PbZn5S4Te2 (Cm) (on the lattice of HgZn5S4Te2) was studied in r²SCAN (remark: without LO-TO splitting), where its highest-frequency Γ mode without LO–TO splitting equals 333 1/cm.
La4Pt (P2/m, monoclinic) was studied in HSE06 (remark: without LO-TO splitting), where its highest-frequency Γ mode without LO–TO splitting equals 129 1/cm.
AgIn3As2S2 (P-4m2, tetragonal) was studied in LDA (remark: without LO-TO splitting), where its highest-frequency Γ mode without LO–TO splitting equals 291 1/cm.
GaAl5N5Sb (R3, rhombohedral) was studied in PET-OMAD-S (machine-learned potential) (remark: without LO-TO splitting), where its highest-frequency Γ mode without LO–TO splitting equals 684 1/cm.
Cd3FeCu2O6 (C2/m) was studied in PET-OMat-S (machine-learned potential) (remark: without LO-TO splitting), where its highest-frequency Γ mode without LO–TO splitting equals 561 1/cm.
Within rVV10, YMnSi (P4/nmm, tetragonal) (remark: without LO-TO splitting) is found to have a highest-frequency Γ mode without LO–TO splitting of 349 1/cm.
Pd5IrAg2 (P2/m, monoclinic) was studied in PBEsol (remark: without LO-TO splitting), where its highest-frequency Γ mode without LO–TO splitting equals 233 1/cm.
BaAu2SiTe3Se (P1, triclinic) (-0.8% strain applied along the [100] axis) was studied in PBEsol (remark: without LO-TO splitting), where its highest-frequency Γ mode without LO–TO splitting equals 376 1/cm.
Within rVV10, SnCl3 (C2/m, monoclinic) (at 8 GPa) (remark: doubtful: the cells may differ in a second way, such as a distortion that only some of them made, so their differences needn't come from the stated change; without LO-TO splitting) is found to have a highest-frequency Γ mode without LO–TO splitting of 357 1/cm.
In3YSb2S6 (Cm) was studied in r²SCAN (remark: without LO-TO splitting), where its highest-frequency Γ mode without LO–TO splitting equals 269 1/cm.
V2NiSi2 (Immm) was studied in HSE06 (remark: without LO-TO splitting), where its highest-frequency Γ mode without LO–TO splitting equals 557 1/cm.
Within SevenNet-l3i5 (machine-learned potential), LaScS2 (R-3m, rhombohedral) (at the lattice parameters of LaYS2) (remark: without LO-TO splitting) is found to have a highest-frequency Γ mode without LO–TO splitting of 272 1/cm.
Within r²SCAN, CdGaAlSSe3 (P1) (+1% biaxial strain in the (001) plane) (remark: without LO-TO splitting) is found to have a highest-frequency Γ mode without LO–TO splitting of 414 1/cm.
Within B3LYP, K2ZnGeCl6 (R3) (remark: without LO-TO splitting) is found to have a highest-frequency Γ mode without LO–TO splitting of 332 1/cm.
Cu2HgTiSSe3 (Cm, monoclinic) (sheared by +1.5% between the [001] and [010] axes) was studied in PBEsol (remark: without LO-TO splitting), where its highest-frequency Γ mode without LO–TO splitting equals 393 1/cm.
Within PBEsol, Ta2Nb2C3 (R3m, rhombohedral) (remark: without LO-TO splitting) is found to have a highest-frequency Γ mode without LO–TO splitting of 697 1/cm.
Within PET-OMat-S (machine-learned potential), CoIr3Sb4Te4 (R3, rhombohedral) (biaxially strained by +2.4% in the (0001) plane) (remark: without LO-TO splitting) is found to have a highest-frequency Γ mode without LO–TO splitting of 206 1/cm.
Hg4SSe2Te (Amm2, orthorhombic) was studied in PET-OMAD-S (machine-learned potential) (remark: without LO-TO splitting), where its highest-frequency Γ mode without LO–TO splitting equals 232 1/cm.
Within r²SCAN, SnGeAs2 (I-42d, tetragonal) (remark: doubtful: it relaxed to a cell whose proportions differ from the given one's by over 8%; without LO-TO splitting) is found to have a highest-frequency Γ mode without LO–TO splitting of 251 1/cm.
rubidium tellurate (I4/mmm, tetragonal) was studied in SevenNet-l3i5 (machine-learned potential) (remark: without LO-TO splitting), where its highest-frequency Γ mode without LO–TO splitting equals 674 1/cm.
LiK2BiCl6 (R3, rhombohedral) was studied in r²SCAN (remark: without LO-TO splitting), where its highest-frequency Γ mode without LO–TO splitting equals 269 1/cm.
V5Cu (Cmmm, orthorhombic) was studied in r²SCAN (remark: without LO-TO splitting), where its highest-frequency Γ mode without LO–TO splitting equals 279 1/cm.
In the lab, unstrained BN (hexagonal, P63/mmc) shows a highest zone-centre phonon of 1370 cm⁻¹ (Lorentz oscillator parameters from literature infrared data). w-boron nitride (biaxially strained by -0.5% in the (11-20) plane) was studied in PBEsol (remark: without LO-TO splitting), where its highest-frequency Γ mode without LO–TO splitting equals 1124 1/cm.
Within PBEsol, BaBiPO6 (P312) (remark: without LO-TO splitting) is found to have a highest-frequency Γ mode without LO–TO splitting of 694 1/cm.